DFT results

LaHCl2 in P63/mmc; rVV10; atomic volume: 23 Å³/atom
ottemannite (Sn2S3) in Pnma, +0.5% uniaxial strain along [010]; PET-MAD-S 1.6 (machine-learned potential); atomic volume: 25 Å³/atom; vs experimental value: unstrained Sn2S3 (Pnma): volume 23.28 Å³/atom (diffraction)
Hg5SSeTe3 in Cm; HISS; atomic volume: 31 Å³/atom
Ta3Mo5 in Amm2; TM; atomic volume: 16 Å³/atom
Al4AsBi3 in Pmm2; DFT (LDA); atomic volume: 28 Å³/atom
Pb3S2Se in P4/mmm; DFT-PBEsol; atomic volume: 27 Å³/atom
Si4SnGe3 in P1; PET-OMAD-S (machine-learned potential); atomic volume: 22 Å³/atom
Al8NP7 in P-4m2; DFT-r2SCAN; atomic volume: 19 Å³/atom
SrMg2PtGa in I4mm; DFT-r2SCAN; atomic volume: 23 Å³/atom
delafossite silver gallium oxide in R-3m, P = 10 GPa; DFT-r2SCAN; atomic volume: 11 Å³/atom; vs experimental value: AgGaO2 (Pna21) at ambient pressure: volume 13.59 Å³/atom (293 K, diffraction)
Ga2AlBSb4 in P3m1, (0001) biaxial strain, ε = +2%; DFT-HSE06; atomic volume: 27 Å³/atom
PbBeZn2S4 in P3m1; LC-ωPBE; atomic volume: 21 Å³/atom